Calculated properties

Calculations on orthorhombic TaPdPt2 (space group Pmmn) with DFT-LDA yield a volume per atom of 14.9 Å^3/atom.
With HSEsol, we obtain for Tl24CaZn7Cl40 (space group I-4m2) a formation energy of -1.19 eV per atom.
Calculations on BeIn2Se4 (space group I-42m) with r2SCAN meta-GGA yield a volume per atom of 26.1 Å^3/atom.
With r2SCAN meta-GGA, we obtain for trigonal Nb36N35S (space group P-3m1) (treated as non-magnetic) a formation energy of -1.26 eV per atom.
Calculations on rhombohedral PtS2 (space group R-3m) with r2SCAN+D4 yield a net magnetic moment μ of 0.00 Bohr magnetons per atom.
With r2SCAN meta-GGA, we obtain for monoclinic LuTa3O9 (space group P2_1/m) a crystallographic density D_x of 9.07 g cm⁻³, an energy above the lowest-energy combination of other phases of 5 meV atom⁻¹ and a cohesive energy per atom of 7.42 eV per atom.
With r2SCAN meta-GGA, we obtain for hexagonal Fe3Al2Ge (space group P6_3/mmc) a crystallographic density D_x of 6.22 g cm⁻³, an energy above the lowest-energy combination of other phases of 52 meV atom⁻¹, a cohesive energy per atom of 4.32 eV per atom and an electronic density of states at the Fermi level N(E_F) of 0.33 per eV per atom.
Calculations on orthorhombic Cu9Ag (space group Pmmm) with r2SCAN meta-GGA yield a modulus of rigidity (G) of 49 GPa and a Young modulus of 134 GPa.
Calculations on trigonal Tl2PbS2 (space group P-3m1) with r2SCAN+rVV10 yield a net magnetic moment μ of 0.00 Bohr magnetons per atom.
With rev-vdW-DF2, we obtain for CuSbTe (space group C2/m) a formation energy of 0.06 eV per atom.
Calculations on tetragonal MnIr3 (space group I4/mmm) with r2SCAN meta-GGA yield a net magnetic moment μ of 0.00 Bohr magnetons per atom.
With r2SCAN meta-GGA, we obtain for tetragonal Zr8C3N4 (space group I4/mmm) a weighted surface energy of the Wulff shape of 1.73 J m-2, a flatness of the Wulff polyhedron of 1, an elongation of the equilibrium crystal shape of 1.02, a Wulff crystal sphericity of 0.81 and a nanoparticle formation energy (size 5 nm) of -1.301 eV per atom.
With r2SCAN meta-GGA, we obtain for AgZn2BO4 (space group Pmn21) a crystallographic density D_x of 6.20 g cm⁻³, an energy above the lowest-energy combination of other phases of 38 meV atom⁻¹ and a cohesive energy per atom of 4.56 eV per atom.
Calculations on trigonal Ba2NiSn6 (space group P-3m1) with r2SCAN meta-GGA yield a crystallographic density D_x of 6.60 g cm⁻³, an energy above the lowest-energy combination of other phases of 40 meV atom⁻¹, a cohesive energy per atom of 3.61 eV per atom and an electronic density of states at the Fermi level N(E_F) of 0.38 per eV per atom.
Calculations on the (102) surface of HgGa2Te4 (space group I-42m) with r2SCAN+rVV10 yield a γ_surf of 0.43 J m-2.
Calculations on the (001) surface of orthorhombic Sc2Ir2Al (space group Immm) with r2SCAN meta-GGA (remark: on (001), C next to Sc, H to Ir and Sc) yield a r2SCAN activation energy for dissociation of adsorbed CH4 of 1.01 eV, a r²SCAN barrier height E_b for dissociative chemisorption of gaseous CH4 of 0.836 eV and an E_TS(CH4 dissociation, r²SCAN) of 0.84 eV.
Calculations on the (-211) surface of triclinic Bi3Cu4InW8O32 (space group P-1) with r2SCAN meta-GGA yield an IP of 5.41 eV.
With r2SCAN meta-GGA, we obtain for ZrMn2 (space group R-3m) a bulk modulus K of 73 GPa. As measured, ZrMn2 (P63/mmc) has a bulk modulus of 150 GPa (powder, high-pressure X-ray diffraction).
With r2SCAN+rVV10, we obtain for tetragonal BaCu2S2 (space group I4/mmm) a calculated energy band gap of 0.68 eV. When BaCu2S2 (phase not stated) is measured, the band gap is 2.3 eV.
With r2SCAN meta-GGA, we obtain for cubic Ba3Zn5In2O11 (space group F-43m) a net magnetic moment μ of 0.00 Bohr magnetons per atom.
With r2SCAN meta-GGA, we obtain for monoclinic BaTeO3 (space group P2_1/m) a volume per atom of 18.8 Å^3/atom. Experiment gives it a volume of 18.76 Å³/atom (diffraction).
Calculations on monoclinic Cu2GaS3 (space group Cc) with r2SCAN+rVV10 yield a formation energy of -0.58 eV per atom.
Calculations on the (31-1) surface of monoclinic Zr4N3 (space group C2/m) with the study of adsorption in HSE06 (starting from r2SCAN's structures) yield a CO adsorption energy (HSE06) of -3.542 eV.
With r2SCAN meta-GGA, we obtain for tetragonal CdZnSi2As4 (space group I-4) a modulus of rigidity (G) of 41 GPa and a Young modulus of 103 GPa.
Calculations on the (132) surface of Mn6Co5Ga (space group Cmmm) with r2SCAN meta-GGA yield an E_vac − E_F of 4.31 eV.
Calculations on trigonal Cd2SeS (space group P3m1) with r2SCAN meta-GGA yield an electronic dielectric permittivity ε_el (r2SCAN meta-GGA) of 5.89.
With HSE06 hybrid DFT, we obtain for monoclinic AlNbO4 (space group Pm) a formation energy of -2.85 eV per atom.
Calculations on Ti15SiO32 (space group P1) with r2SCAN, with faces that a learned potential relaxed and DFT didn't yield an energy of formation of a 5 nm nanocrystal based on surface slabs optimised with an ML potential instead of DFT of -3.139 eV per atom.
With HSE06 hybrid DFT, we obtain for Sr4Zr3TiO12 (space group P-1) a calculated energy band gap of 4.27 eV.
With r2SCAN meta-GGA, we obtain for the (321) surface of tetragonal MnFe8 (space group I4/mmm) a γ_surf of 2.57 J m-2.
Calculations on trigonal BaInBi (space group P3m1) with r2SCAN+rVV10 yield a modulus of rigidity (G) of 16 GPa and a Young modulus of 41 GPa.
Calculations on the (001) surface of tetragonal Li2ZnSiTe4 (space group I-42m) with r2SCAN meta-GGA yield a γ_surf of 0.37 J m-2.